Calculated properties

## SrAgBi in I4_1md, No. 109
MACE-MPA-0 (machine-learned potential) results
average volume per atom: 32.1 Å³ per atom
expt.: SrAgBi (P63/mmc): volume = 29.10 Å³/atom (diffraction)

## ordered Ta0.5Nb0.5GeSi in C2/m, No. 12
DFT-r2SCAN results
formation energy per atom: -0.28 eV/atom

## WMoCrC3 in P-6, No. 174
DFT (LDA) results
remark: doubtful: it includes the strain energy of another functional's geometry
formation energy per atom: -0.13 eV/atom

## ZrPdGe in P-62m, No. 189
DFT-r2SCAN results
calculated VBM–CBM gap: 0.00 eV